Calculated properties

Calculations on OsCoSb4 (No. 10) with DFT-LDA yield a shortest distance between two atoms of 2.492 Å. Calculations on the (11-20) surface of K4ZnP2 (R-3m) (11.3 Å film) with DFT-LDA (remark: doubtful: it includes the strain energy of another functional's geometry) yield a surface energy of 0.34 J/m2. Calculations on Cd4STe2Se (No. 25) with DFT-LDA yield a density of 5.796 g/cm³, a mean distance to the nearest neighbour of 2.612 Å, a lattice constant a of 4.365 Å, a lattice constant b of 8.738 Å, a lattice constant c of 6.129 Å and a mean distance from Se to its 4 nearest neighbours of 2.635 Å. Calculations on a (10-10)-oriented Na2ThF6 surface (No. 189) (15.6 Å film) with r²SCAN+D4 yield an ionization energy of 8.26 eV. With rSCAN, we obtain for a Be atom occupying an Al lattice site (Be_Al) (site 3 of 3) in ordered Ga0.5Al0.5As (No. 156) (1 in 12) (remark: doubtful: it includes the strain energy of another functional's geometry) a substitution energy of 1.30 eV. Calculations on a neutral missing Au atom (v_Au) in Co3Au (No. 221) (32-atom cell, Co-rich) with DFT (PBEsol) yield a defect formation energy of 2.76 eV. Calculations on the (001) surface of MnP-type NiSi (Pnma) (11.2 Å film) with DFT (PBE) yield a mean distance to the nearest neighbour of 2.283 Å, a distance between the film's outermost nuclei of 9.777 Å and a shortest distance between two atoms of 2.254 Å. Calculations on a sheet of TaPtS3Te with DFT (PBEsol) (remark: doubtful) yield a density of states within about 0.4 eV of the Fermi level of 0.428 states/eV per atom. Calculations on Li2MnF4 (No. 65) with DFT (PBE) yield a calculated widest gap near the Fermi level of 2.294 eV and a calculated gap between filled and empty levels of 2.294 eV. With DFT (PBEsol), we obtain for a Ga atom occupying a Si lattice site (Ga_Si) in ThRh2Si2 (No. 139) (1 in 10) a density of states within about 0.4 eV of the Fermi level of 0.534 states/eV per atom. With optB88-vdW, we obtain for a (010)-oriented ordered Hf0.8Zr0.2N surface (No. 71) (4.5 Å film) a density of states within about 0.2 eV of the Fermi level of 0.495 states/eV per atom. Calculations on an Al atom occupying a Si lattice site (Al_Si) in β-silicon nitride (1 in 12) with r2SCAN meta-GGA (remark: doubtful: it includes the strain energy of another functional's geometry) yield a substitution energy of 1.42 eV. Calculations on ordered HgSe0.5Te0.5 (No. 156) with DFT (PBE) yield a lattice constant a of 4.572 Å, a lattice constant c of 7.488 Å, a density of 7.447 g/cm³, a mean distance to the nearest neighbour of 2.760 Å and a shortest distance between two atoms of 2.716 Å. Calculations on a Hf atom occupying a Nb lattice site (Hf_Nb) in rhombohedral sodium niobium oxide (No. 161) (1 in 6) with DFT (PBE) (remark: doubtful) yield a substitution energy of 0.60 eV. Calculations on a neutral Cu-on-Ga antisite in Cu2GaAlO4 (P-3m1) (under -1.2% of biaxial strain in the (0001) plane, 32-atom cell, from the pure elements) with PBE+D3 (remark: doubtful: it includes the strain energy of another functional's geometry) yield a defect formation energy of 3.61 eV. With DFT (PBE), we obtain for VNb2N3 (P-62m) a density of states within about 0.4 eV of the Fermi level of 0.169 states/eV per atom. Calculations on a neutral missing Ta atom (v_Ta) in HfTaSi2 (No. 166) (28-atom cell, from the pure elements) with DFT (PBEsol) yield a defect formation energy of 1.98 eV. Calculations on the (100) surface of Sc3CoC4 (Immm) (6.8 Å film) with DFT (PBEsol) yield a surface energy of 2.38 J/m2. Calculations on a (001)-oriented orthorhombic lanthanum scandate surface (11.3 Å film) with DFT (PBEsol) yield a surface energy of 1.21 J/m2. With DFT (PBE), we obtain for Zr substituting for Sc in ScTaMo4 (F-43m) (1 in 4) a lattice constant a of 7.507 Å, a mean distance from the doped site to its 16 nearest neighbours of 3.152 Å and a change in volume per atom of 0.213 %. With DFT (PBEsol), we obtain for the (10-10) surface of wurtzite CdTe (P63mc) (11.9 Å film) a mean distance to the nearest neighbour of 2.772 Å, a distance between the film's outermost nuclei of 9.822 Å and a shortest distance between two atoms of 2.707 Å. Experiment gives GaP (F-43m) a = 5.45 Å (zincblende, table headed low temperature). Calculations on zinc-blende gallium(III) phosphide with DFT (PBEsol) yield a lattice constant a of 5.442 Å. Calculations on a sheet of Sb4S3Te3 (Cm) (1 layer) with PBE+D3(BJ) yield a calculated band gap of 0.92 eV. With MACE-MPA-0 (machine-learned potential), we obtain for EuLu3Hg2Cd2 (No. 115) a volume of 25.7 Å³/atom. Calculations on the (010) surface of TaNbAsP (Imm2) (5.1 Å film) with DFT (PBEsol) yield a density of states within about 0.2 eV of the Fermi level of 0.965 states/eV per atom. In the lab, In2O3 (Ia-3) shows an ionisation energy of 8.15 eV. With DFT (PBEsol), we obtain for a (0001)-oriented rhombohedral indium sesquioxide surface (9.7 Å film) an ionization energy of 6.59 eV. With PBE+D3(BJ), we obtain for an Al atom occupying a Nb lattice site (Al_Nb) in WNbO4 (No. 187) (1 in 4) a lattice constant a of 2.869 Å, a lattice constant c of 9.864 Å, a mean distance from the doped site to its 6 nearest neighbours of 1.965 Å and a change in volume per atom of -1.464 %. With PET-MAD-S 1.6 (machine-learned potential), we obtain for a (100)-oriented Ag2PdSn surface (No. 31) (9.4 Å film) a surface energy of 0.86 J/m2. With BLYP, we obtain for a (100)-oriented Ga5PAs2Sb2 surface (No. 44) (8.3 Å film) an ionization energy of 4.45 eV. Calculations on a (10-10)-oriented surface of thallium pyrovanadate (Tl4V2O7) (No. 164) (10.5 Å film) with SevenNet-0 (machine-learned potential) yield a surface energy of 0.17 J/m2. In the lab, TiSi (Pnma) shows a formation enthalpy of -0.752 eV/atom (direct reaction calorimetry). With rev-vdW-DF2, we obtain for FeB-type TiSi (Pnma) (remark: doubtful: it includes the strain energy of another functional's geometry) an energy of formation of -0.76 eV/atom. With PW91, we obtain for a (10-10)-oriented surface of tungsten mononitride (WN) (No. 186) (5.0 Å film) (remark: doubtful: it includes the strain energy of another functional's geometry) a surface energy of 0.92 J/m2.